Calculated properties

Cu₅ThSb₃ (space group P4/nmm, #129)
functional: r²SCAN+rVV10
formation energy: -0.12 eV/atom

copper aluminum disulfide (space group Pmc2₁, #26)
functional: HSE
calculated least direct gap: 2.94 eV
lab value: CuAlS2 (I-42d): band gap 3.46 eV

Mo₂YCsO₈ (space group Pccm, #49)
functional: r²SCAN+rVV10
formation energy: -2.68 eV/atom

TiTa3C (space group Pm)
functional: r²SCAN
density: 13.15 g/cm³
energy above competing phases: 46 meV/atom
cohesive energy: 7.63 eV/atom
states at Fermi level: 0.70 per eV per atom

Fe₅Mn (space group P6₃mc, #186), (202̄1) facet
functional: r²SCAN
surface energy: 2.04 J/m2

AuCuFe₂P₂ (space group P4mm, #99)
functional: r²SCAN+rVV10
density: 9.43 g/cm³
energy above competing phases: 239 meV/atom
cohesive energy: 4.25 eV/atom
states at Fermi level: 0.24 per eV per atom

rhodium ditelluride (space group C2/m, #12), NSP calculation
functional: r²SCAN+rVV10
volume: 23.7 Å³/atom
lab value: RhTe2 (Pa-3): volume 22.27 Å³/atom (diffraction)

ZrCa₂O₃ (space group P2₁/m, #11)
functional: r²SCAN
volume: 13.0 Å³/atom

dihafnium silicide (space group Pnma, #62)
functional: r²SCAN
formation energy: -0.62 eV/atom
lab value: Hf2Si (I4/mcm): formation enthalpy -190 kJ/mol, or -0.65 eV/atom (298 K)

GaMnMg₂LaP₄ (space group P2₁/m, #11)
functional: r²SCAN+rVV10
calculated band gap: 0.05 eV

Co₅Zr (space group F4̄3m, #216)
functional: GGA-PBEsol
magnetic moment: 1.09 μB/atom

Zr₂GaScNaN₅ (space group R3m, #160)
functional: r²SCAN
shear modulus: 84 GPa
Young's modulus: 213 GPa